{"formula": "Sc2AgP2O", "sg": "C2/m", "case": "on the lattice of La2AgP2O", "xc": "HSE06", "calculated minimum vertical band gap [eV]": 1.040}
{"formula": "trigonal LiTlZrF₆", "sg": "P312", "case": "+1.5% (0001) biaxial strain", "xc": "PBEsol0", "calculated minimum vertical band gap [eV]": 7.736}
{"formula": "AlPS4", "sg": "I-4", "case": "-1% biaxial strain in the (001) plane", "xc": "HSE06", "calculated minimum vertical band gap [eV]": 3.848}
{"formula": "rhombohedral BeHgMg₂Te₄", "sg": "R3m", "xc": "r2SCAN", "calculated minimum vertical band gap [eV]": 1.304}
{"formula": "tetragonal ordered Mg₀.₂₅Cd₀.₂₅Zn₀.₅O", "sg": "P4̄2m", "xc": "HISS", "calculated minimum vertical band gap [eV]": 3.283}
{"formula": "cristobalite-type aluminum phosphate", "sg": "I4̄", "xc": "HSE06", "calculated minimum vertical band gap [eV]": 7.527}
{"formula": "orthorhombic barium titanate", "xc": "RS-DDH", "calculated minimum vertical band gap [eV]": 4.442, "expt.": "BaTiO3 (tetragonal, P4mm): smallest direct gap = 3.13 eV (single crystal, 298 K, from k^2 extrapolation, optical absorption edge)"}
{"formula": "GaAl2N3", "sg": "P63mc", "xc": "r²SCAN0", "calculated minimum vertical band gap [eV]": 5.802, "expt.": "GaAl2N3 (alloy, P63mc): band gap = 4.87 eV (film, optical transmittance and reflectance)"}